First-principles data

According to r²SCAN, Cu3AgGe2Se2Te4 in P1 has a volume of 26 Å³/atom.

According to GGA-PBEsol, Au2Zn3 in P-3m1 has a volume of 17 Å³/atom.

At the HSE06 level, NbSr2O4 in #139 (uniaxial [110] strain of +2%) shows a computed band gap of 0.0 eV.

At the PET-MAD-S 1.6 (machine-learned potential) level, ScAl4N5 in I4/m shows a lowest optical phonon at the zone centre (negative if imaginary) of 300.7 cm⁻¹.

According to r²SCAN, HfTl2Cl2Br4 in #12 has a density of 5.745 g/cm³, a mean distance to the nearest neighbour of 2.708 Å, a lattice constant a of 12.45 Å, a lattice constant b of 7.483 Å, a lattice constant c of 7.619 Å and a β of the conventional cell of 127.2 °.

At the r²SCAN level, thortveitite-type indium disilicate (uniaxial [001] strain of -2%) shows a volume of 12 Å³/atom. Experiment gives unstrained In2Si2O7 (C2/m) a volume of 11.89 Å³/atom (300 K, diffraction).

At the r²SCAN level, MgRa2F6 in #139 (at the lattice parameters of Ba2MgF6) (remark: without LO-TO splitting) shows a highest zone-center phonon of 578 cm-1.

At the HSE06 level, BiInO2 in #194 (-3.6% equibiaxial strain in (11-20)) shows a computed band gap of 0.0 eV.

According to HSE06, strontium carbonate (SrCO3) in #12 has a computed band gap of 6.1 eV.

At the LDA level, rhombohedral perovskite potassium niobate (remark: without LO-TO splitting) shows a highest zone-center phonon of 565 cm-1. Experiment gives it a highest zone-centre phonon of 600 cm⁻¹ (A1(TO) frequency).

According to HSE06, OsFrF6 in #166 (+2% equibiaxial strain in (10-10)) has a largest spin moment on one atom of 1.728 μB, an energy relative to the unstrained cell of 0.984 meV/atom and a mean in-plane stress, positive in tension of 0.365 GPa.

At the HSE06 level, ZnPdV4 in #123 shows a volume of 14 Å³/atom.

According to r²SCAN, Pt2Zr2Ca in #139 has a resistivity from phonons at 300 K (in the basal plane) of 24.26 μΩ cm, a resistivity from phonons at 300 K (along c) of 14.86 μΩ cm, an electron-phonon coupling constant λ of 0.206 and an electrons' mean free path at 300 K of 12.53 nm.

According to LDA, AgCuZnSiS4 in I-4 has a volume of 18 Å³/atom.

According to r²SCAN, AgAu4Hf in #12 (remark: without LO-TO splitting) has a highest zone-center phonon of 141 cm-1.

According to HSE06, PtMnBr6 in #148 has a volume of 27 Å³/atom.

At the HSE06 level, Al3P2As in I-4m2 (+1% biaxial strain in the (001) plane) shows a computed smallest direct gap of 2.584 eV.

According to GGA-PBEsol, CaCu3 in R-3m has a density of states within about 0.2 eV of the Fermi level of 0.410 states/eV per atom, a mean Fermi velocity of 7.154 10⁵ m/s, a shear modulus (Hill average) of 29.64 GPa, a Young's modulus (Hill average) of 77.16 GPa, an elastic constant C11 of 157.7 GPa and an elastic constant C12 of 63.63 GPa.

At the rMS-RPBEl level, PdTl2F6 in Fm-3m shows a formation energy of -1.5 eV/atom.

At the GGA-PBEsol level, BeCd3S3Te in #160 shows an electron effective mass of 0.16 m_e.

At the r²SCAN level, AlZn3ScO6 in #160 shows a lowest optical phonon at the zone centre (negative if imaginary) of 62.21 cm⁻¹, a mean electronic relative permittivity of 3.820, a long-wavelength refractive index (mean over directions) of 1.954 and a birefringence (extraordinary less ordinary index) of -0.038.

At the r2SCAN+rVV10 level, Al2RhPt in #119 shows a density of states within about 0.2 eV of the Fermi level of 0.389 states/eV per atom, a mean Fermi velocity of 6.047 10⁵ m/s, a Drude plasma energy (mean over directions) of 5.575 eV, a Drude plasma energy (in the basal plane) of 5.953 eV, a Drude plasma energy (along c) of 4.731 eV and a resistivity times mean free path, ρλ (mean over directions) of 10.80 10⁻¹⁶ Ω m².

According to LDA, Al2Ga2In3Sb7 in #119 has a computed smallest direct gap of 0.179 eV.

According to r²SCAN, Al2B3N5 in Imm2 has a lattice constant a of 2.759 Å, a lattice constant b of 13.72 Å, a lattice constant c of 4.001 Å, a density of 3.429 g/cm³, a mean distance to the nearest neighbour of 1.638 Å and a shortest distance from Al to its first shell of neighbours of 1.825 Å.